At the AM05 level, Pb5Se4Te in R3m (remark: doubtful: it includes the strain energy of another functional's geometry) shows a formation energy of -0.3 eV per atom.

According to DFT-PBEsol, orthorhombic Pd2Mn in #63 (remark: not the ground state; doubtful) has a formation energy of -0.1 eV per atom.

At the DFT-PBEsol level, orthorhombic Ti2HfGeO8 in #65 shows a formation energy of -2.9 eV per atom.

At the DFT-HSE06 level, tetragonal ScSb2 in #129 shows a formation energy of -0.6 eV per atom.

At the DFT-r2SCAN level, tetragonal MnZrSb in #129 shows a formation energy of -0.3 eV per atom.

At the DFT (LDA) level, orthorhombic VMo3Te8 in #44 (remark: doubtful: it includes the strain energy of another functional's geometry) shows a formation energy of -0.2 eV per atom.

At the DFT-PBEsol level, rhombohedral Ga3Sb2 in #166 shows a formation energy of 0.1 eV per atom.

According to DFT-HSE06, Hf2RuGe in P21/m has a formation energy of -0.7 eV per atom.

At the DFT-HSE06 level, trigonal IrPdCoFe3 in #156 (remark: doubtful: it includes the strain energy of another functional's geometry) shows a formation energy of -0.1 eV per atom.

According to DFT-PBEsol, tetragonal TcCs3O4 in #121 has a formation energy of -1.6 eV per atom.

At the DFT-r2SCAN level, orthorhombic Ir2Nb in #63 shows a formation energy of -0.5 eV per atom.

At the DFT-PBEsol level, rhombohedral SnAg3F7 in #160 shows a formation energy of -1.6 eV per atom.

According to DFT-PBEsol, trigonal Bi2ScLi3 in #164 has a formation energy of -0.6 eV per atom.

According to DFT-HSE06, tetragonal AuCoLa2Mg in #123 (remark: doubtful: it includes the strain energy of another functional's geometry) has a formation energy of -0.2 eV per atom.

At the DFT-r2SCAN level, orthorhombic Al4InN5 in #44 shows a formation energy of -1.3 eV per atom.

At the BEEF-vdW level, orthorhombic VBa2O3H in #71 shows a formation energy of -2.2 eV per atom.

At the DFT-HSE06 level, tetragonal Ga2In3P5 in #123 (remark: doubtful: it includes the strain energy of another functional's geometry) shows a formation energy of 0.1 eV per atom.

According to PET-OMat-S (machine-learned potential), monoclinic Ni5CaSe6 in #12 has a formation energy of -0.4 eV per atom.

At the TM level, tetragonal IrO2 in #136 shows a formation energy of -0.8 eV per atom. When it is measured, the formation enthalpy is -241.5 kJ/mol (298 K).

At the MACE-MPA-0 (machine-learned potential) level, tetragonal AuPdMn2Sb2 in #115 shows a formation energy of -0.1 eV per atom.

At the MACE-MPA-0 (machine-learned potential) level, Co3Ga in Fm-3m shows a formation energy of -0.1 eV per atom.

According to N12, trigonal V2WS2Se4 in #156 (remark: doubtful: it includes the strain energy of another functional's geometry) has a formation energy of -0.7 eV per atom.

According to DFT-r2SCAN, monoclinic V2TaTiC4 in #12 has a formation energy of -0.7 eV per atom.

According to DFT-HSE06, rhombohedral Nb2Mg2SrO8 in #160 has a formation energy of -2.7 eV per atom.

According to r2SCAN+rVV10, MnGeF4 in R-3m has a formation energy of -2.4 eV per atom.

At the DFT (LDA) level, BaSrSe2O8 in P-3m1 shows a formation energy of -1.9 eV per atom.

According to mBEEF, cubic SnAlNb6 in #200 has a formation energy of -0.2 eV per atom.

According to r2SCAN-L, cubic U3Si has a formation energy of -0.2 eV per atom. Experiment gives U3Si (I4/mcm) a formation enthalpy of -100 kJ/mol, or -0.27 eV/atom (fluorine bomb calorimetry).

According to DFT-HSE06, Rb2PdNiH6 in P-3m1 has a formation energy of -0.2 eV per atom.

At the SOGGA11 level, CsCl-type BiTh shows a formation energy of -0.5 eV per atom.

According to DFT-r2SCAN, orthorhombic InGa2PAs2 in #44 has a formation energy of -0.4 eV per atom.

According to N12, trigonal Ni3Mn8Nb in #156 (remark: doubtful) has a formation energy of 0.0 eV per atom.